crystal, symmetry, case, theory, result, experiment
Pb3MoO6, Pnma, -, HSE06 hybrid DFT, magnetization M 0.00 μ_B/atom, -
CuCd2GaTe4, I-42m, -, HSE06+D3, calculated minimum direct band gap 1.51 eV; calculated band gap including spin-orbit coupling 1.23 eV; density ρ 6.06 g/cm3; energy relative to the most stable decomposition products 22 meV per atom, -
tetragonal Ag3Cd3In (110), I4mm, -, r2SCAN meta-GGA, surface energy 0.60 J/m2, -
tetragonal ZnGa2GeP4, I-42m, -, r2SCAN meta-GGA, average volume per atom 20.1 Å³ per atom, -
tetragonal Li2CuVS4, I-42m, -, r2SCAN meta-GGA, density ρ 2.76 g/cm3; energy relative to the most stable decomposition products 57 meV per atom; E_coh per atom 3.97 eV atom⁻¹, -
tetragonal Al2CS, I-42d, -, HSE06 hybrid DFT, calculated minimum direct band gap 2.52 eV, -
trigonal Cu3Ga3Al, P-3m1, -, r2SCAN meta-GGA, room-temperature resistivity 9.2 micro-ohm cm, -
hexagonal Zn2ScAlO5, P63/mmc, -, HSE06 hybrid DFT, calculated E_gap 4.60 eV, -
Rb3As9P2, Pbcn, -, r²SCAN+rVV10, E-modulus 14 GPa, -
monoclinic SbAsS3, P21, -, r²SCAN+rVV10, rigidity modulus 8 GPa; E-modulus 20 GPa, -
Li2Be2AsP, P4/nmm, -, r2SCAN meta-GGA, average volume per atom 13.7 Å³ per atom, -
antiperovskite Ca3SnO, Pm-3m, -, G₀W₀@r²SCAN, "onset energy of fast electron-initiated impact ionization (G0W0) 4.6 eV; calculated E_g (G0W0, as used in the ionization rates) 0.70 eV; G0W0 onset of fast hole-initiated impact ionisation 7.0 eV; electron lifetime τ(E_c + 15 eV) from G_0W_0 0.31 fs", -
tetragonal V3SbO10, P4/n, -, HSE06 hybrid DFT, calculated minimum direct band gap 2.36 eV, -
tetragonal MgAuGa (111), P4/nmm, -, r2SCAN meta-GGA, work function Φ 4.17 eV, -
Ag2BeSiO4, Pc, -, r2SCAN meta-GGA, enthalpy of formation -1.93 eV atom⁻¹, -
orthorhombic LiPdCrO4, Imma, -, r²SCAN+U, density ρ 4.83 g/cm3; energy relative to the most stable decomposition products 211 meV per atom; total density of states (TDOS) at E_F 0.21 per eV per atom, -
hexagonal ZnAl3ZrN5, P63mc, -, Boltzmann equation in the hybrid HSE06, "relative coherence contribution to the lattice thermal conductivity at 300 K (BTE, HSE06) 0.85 %; κ_L,max/κ_L,min at 300 K (HSE06, BTE) 3.00; lowest principal lattice thermal conductivity (LTC) at 300 K from an HSE06 phonon BTE calculation 13.18 W/m·K; average phonon linewidth-to-frequency ratio at 300 K from the Boltzmann transport equation with HSE06 0.99 %; Tr(κ_ph)/3 at 300 K at the HSE06 level 30.7 W/m·K", -
tetragonal Ag2BeGeTe4, I-4, -, HSE06+D3, magnetization M 0.00 μ_B/atom, -
orthorhombic TiNbO3N, Amm2, -, r²SCAN+U, magnetization M 0.00 μ_B/atom, -
triclinic Ba2SrAg3Cu3Si3Te12, P1, temperature: 300, Boltzmann equation in the hybrid HSE06, "direction-averaged lattice thermal conductivity κ_lat at 300 K from the HSE06 phonon BTE 0.40 W/m·K; lowest principal lattice thermal conductivity (LTC) at 300 K from an HSE06 phonon BTE calculation 0.37 W/m·K; κ_L,max/κ_L,min at 300 K (HSE06, BTE) 1.16; mean relative phonon linewidth at 300 K (HSE06) 6.4 %; off-diagonal share of the phonon thermal conductivity at 300 K calculated with HSE06 40 %", -
tetragonal AgHg2AlTe4, I-42m, -, HSE06 hybrid DFT, calculated E_gap 0.92 eV, -
Tl2Ti2O7, P43212, -, "r²SCAN with the gap of HSE06, with independent particles", 248 nm k value of the film 1.53; film refractive index at 248 nm 2.74, -
trigonal ZnGeTe2, P3m1, -, r²SCAN+rVV10, rigidity modulus 24 GPa; E-modulus 61 GPa, -
2H-tungsten telluride, -, -, HSE06 hybrid DFT, calculated E_gap 1.44 eV, "WTe2 (1T' monolayer, Pmn21): band gap = 0.06 eV (monolayer, film, ARPES)"